Simulation summary

| compound | space group | case | functional | remark | result | observed |
|---|---|---|---|---|---|---|
| Ga2TeSe | P-3m1 | sheet, 2 layers | HSE | - | calculated band gap E<sub>g</sub> 1.84 eV | GaTe0.5Se0.5 (alloy, monoclinic, C2/m): band gap 1.8 eV (nanostructure, photoluminescence) |
| (010)-oriented Cd<sub>3</sub>SeTe<sub>2</sub> surface | Imm2, no. 44 | 20.2 Å thick film | SevenNet-l3i5 (machine-learned potential) | - | surface energy γ 0.19 J/m^2 | - |
| alpha-AlF3 | R-3c | neutral Al interstitial, 32-atom cell | GGA-PBE | - | total magnetic moment per cell 1 Bohr magnetons; highest spin moment of any atom 0.121 Bohr magnetons | - |
| NbTi<sub>5</sub>N<sub>6</sub> | P-3m1, no. 164 | - | TPSS | - | mean density of states in a window of roughly ±0.4 eV centred on E<sub>F</sub> 0.423 states/eV per atom | - |
| VPtNi | Imm2 | - | GGA-PBE | - | volume per atom 13.2 Å3/atom | - |
| wurtzite SiC | - | H<sub>i</sub><sup>0</sup> defect, 48-atom supercell, Si-rich conditions | vdW-DF-C09 | doubtful: it includes the strain energy of another functional's geometry | formation energy E<sub>f</sub> 2.63 eV | - |
| (11-20)-oriented AlGaP<sub>2</sub> surface | R3m, no. 160 | 7.7 Å thick film | PET-MAD-S 1.6 (machine-learned potential) | - | surface energy γ 0.95 J/m^2 | - |
| CuCrS2 | R3m | neutral Cr-on-Cu antisite, 28-atom cell, from the pure elements | PET-OMat-S (machine-learned potential) | - | formation energy E<sub>f</sub> 0.58 eV | - |